Within SevenNet-0 (machine-learned potential), Mn2AlIn (P4/mmm) is found to have an elastic constant C44 of 51.68 GPa, a Poisson's ratio (Hill average) of 0.306, a longitudinal speed of sound in a polycrystal of 3.924 km/s, a transverse speed of sound in a polycrystal of 2.074 km/s and an elastic Debye temperature of 275.8 K.
Within hybrid DFT (HSE06), γ-tellurium(IV) oxide ([010], [100] shear strain component = +4.5%) (remark: doubtful: two programs disagree under PBEsol) is found to have a hole mass (harmonic mean over directions) of 3.031 m_e.
Within DFT (PBEsol), YSc4InN6 (P3m1) is found to have a volume of 11.9 Å³ per atom.
Within HISS, FePt2Rh (I-4m2) is found to have a calculated band gap of 0.00 eV.
HfFe2Al (Fm-3m) was studied in HISS, where its magnetic moment equals 0.25 μB per atom.
bromoform (CHBr3) (P6_3) was studied in DD-RSH-CAM, where its calculated band gap equals 7.18 eV.
Cu2HgSiS2TeSe (P1) ((001)-plane biaxial strain: -3%) was studied in r2SCANh, where its calculated smallest direct gap equals 1.321 eV.
Ta6FeAlGa (P-6) (+1% [0001] uniaxial strain) was studied in PET-MAD-S 1.6 (machine-learned potential), where its volume equals 16.6 Å³ per atom.
Within DFT (r2SCAN), Mg3WPd12 (P4/mmm) (at 12 GPa) is found to have a volume of 14.2 Å³ per atom.
K4In4Po3Te (Cm) was studied in PET-MAD-S 1.6 (machine-learned potential), where its volume equals 38.3 Å³ per atom.
LiTePSe (R3m) was studied in PBEsol+D3(BJ) (remark: doubtful: it includes the strain energy of another functional's geometry), where its formation energy equals -0.15 eV per atom.
Within r2SCAN+rVV10, Ti2ZrSe2Te4 (P3m1) is found to have a density of 5.676 g/cm³, a mean distance to the nearest neighbour of 2.766 Å, a lattice constant a of 3.722 Å, a lattice constant c of 20.85 Å and a mean distance from the Zr site to its 6 nearest neighbours of 2.876 Å.
In experiments on CaPtO3 (Cmcm), the volume is 11.40 Å³/atom (diffraction). Within MACE-MPA-0 (machine-learned potential), CaPtO3 (P6_3/mmc) is found to have a volume of 13.5 Å³ per atom.
CH2ClI (Pna21) (at 2 GPa) was studied in DD-RSH-CAM, where its calculated smallest direct gap equals 5.359 eV.
UFe4Si4 (I4/m) (+2.4% biaxial strain in the (001) plane) was studied in DFT (r2SCAN) (remark: not the ground state; doubtful), where its energy relative to the unstrained cell equals 10.41 meV/atom and its mean in-plane stress, positive in tension equals 4.195 GPa.
Cu2ScInS4 (P222_1) was studied in MACE-MPA-0 (machine-learned potential), where its volume equals 21.7 Å³ per atom.
Within DFT (r2SCAN), TiRuPd2Si5 (P3m1) is found to have a density of 5.858 g/cm³, a mean distance to the nearest neighbour of 2.458 Å, a lattice constant a of 3.993 Å, a lattice constant c of 10.31 Å and a mean distance from the Pd site to its 8 nearest neighbours of 2.509 Å.
RbBrF (I4/mmm) (fixed RbClF cell) was studied in hybrid DFT (HSE06), where its calculated band gap equals 3.86 eV.
TaIrO4 (Pmn2_1) was studied in MACE-MPA-0 (machine-learned potential), where its bulk modulus equals 213 GPa.
As measured, BiOF (P4/nmm) at ambient pressure has a band gap of 3.6 eV (approximate value). bismuthyl fluoride (BiOF) (R-3m) (at 6 GPa) was studied in hybrid DFT (HSE06), where its calculated band gap equals 4.15 eV.
SnSSe (Ima2) (Ima2 configuration, 71% heteroatomic pairs) was studied in PET-OMat-S+D3(BJ) (machine-learned potential), where its volume equals 30.3 Å³ per atom.
AlBSb2 (R3m) ((10-10)-plane biaxial strain: +1.5%) was studied in DFT (r2SCAN), where its volume equals 24.2 Å³ per atom.
MgHg2Zn3Te6 (Pmm2) (at 3 GPa) was studied in DSH+SOC, where its calculated smallest direct gap equals 1.628 eV.
V11Mn (Immm) was studied in PET-OMat-S (machine-learned potential), where its shear modulus (Hill average) equals 19.76 GPa, its Young's modulus (Hill average) equals 57.18 GPa, its Poisson's ratio (Hill average) equals 0.447, its longitudinal speed of sound in a polycrystal equals 5.623 km/s, its transverse speed of sound in a polycrystal equals 1.746 km/s and its elastic Debye temperature equals 251.0 K.